formula & symmetry & system & theory & remark & result & measured \\
\hline
tantalum chromium nitride (TaCrN$_2$) & P$\bar{6}$, hexagonal & - & DFT (PBEsol) & - & average DOS within approximately ±0.4 eV of the Fermi level 0.426 states/eV per atom; spin polarization near E$_F$ 61.72 %; maximum spin magnetic moment on a single atom 1.650 μ_B & - \\
ordered Sn$_{0.125}$Ge$_{0.125}$Si$_{0.75}$ & R3m, rhombohedral & - & r2SCAN meta-GGA & - & cell volume per atom 22.0 Å^3/atom & - \\
Li-Mn-Zn compound Li$_3$Mn$_2$Zn$_3$ & P4mm, tetragonal & - & DFT-LDA & - & net spin moment 0.88 μB/atom & - \\
rutile TiO$_2$ & - & - & GW (G₀W₀@PBE) & - & computed band gap 3.15 eV & band gap = 3.02 eV (rutile, indirect) \\
4H diamond (C) & - & - & DFT-LDA & - & computed minimum direct band gap 5.349 eV & C (diamond, Fd-3m): smallest direct gap = 7.3 eV (Γ25'v to Γ15c) \\
Be$_2$KBO$_3$F$_2$ & R32, rhombohedral & uniaxial strain ε = +1.6% along [11$\bar{2}$0] & PET-OMat-S (machine-learned potential) & - & cell volume per atom 12.6 Å^3/atom & unstrained Be2KBO3F2 (R32): volume = 11.78 Å³/atom (diffraction) \\
TaMnPtAl & F-43m & - & RPBE & - & cell volume per atom 15.1 Å^3/atom & - \\
manganese selenide (Mn$_5$Se$_8$) & C2/m, monoclinic & - & HSEsol & - & computed band gap 0.00 eV & - \\
ordered SnS$_{0.5}$Se$_{1.5}$ & P$\bar{3}$m1, trigonal & - & PBE+D3(BJ) & - & reciprocal of the direction-averaged inverse hole effective mass 0.679 m₀ & - \\
Bi3SbTe6 & R3m & -1% biaxial strain in the (0001) plane & GFN1-xTB (tight binding) & - & strain energy per atom 1.107 meV per atom; average in-plane stress (σ$_{xx}$ + σ$_{yy}$)/2 (tensile > 0) -0.600 GPa & - \\
zinc-blende InP & F-43m & -1.5% uniaxial strain along [110] & optB88-vdW & without LO-TO splitting & highest Γ-point phonon frequency 290 cm^-1 & unstrained InP (zincblende, F-43m): highest zone-centre phonon = 308.2 cm⁻¹ (4.2 K, quoted from earlier work) \\
pyrite-type MgTe$_2$ & Pa$\bar{3}$, cubic & -0.75% equibiaxial strain in (111) & DFT (PBE) & - & computed minimum direct band gap 1.112 eV & - \\
potassium cadmium phosphide (K$_4$CdP$_2$) & R$\bar{3}$m, rhombohedral & uniaxial strain ε = +0.8% along [11$\bar{2}$0] & r2SCAN meta-GGA & without LO-TO splitting & highest Γ-point phonon frequency 345 cm^-1 & unstrained K4CdP2 (R-3m): highest zone-centre phonon = 355 cm⁻¹ (powder, far-infrared absorption) \\
Ti-Co-Zn compound TiCoZn$_2$ & P4/mmm, tetragonal & - & SevenNet-0 (machine-learned potential) & - & elastic modulus C$_{44}$ 98.98 GPa; ν$_{VRH}$ 0.353; longitudinal wave velocity of the polycrystalline aggregate 5.275 km/s; v$_t$ (polycrystal) 2.511 km/s; Debye temperature from elastic wave velocities 353.9 K & - \\
Al$_3$PAs$_2$ & I$\bar{4}$m2, tetragonal & - & PBE+D3(BJ) & - & computed band gap 1.43 eV & - \\
NbAs & I41md & - & SCAN & doubtful: it includes the strain energy of another functional's geometry & formation energy -0.76 eV per atom & - \\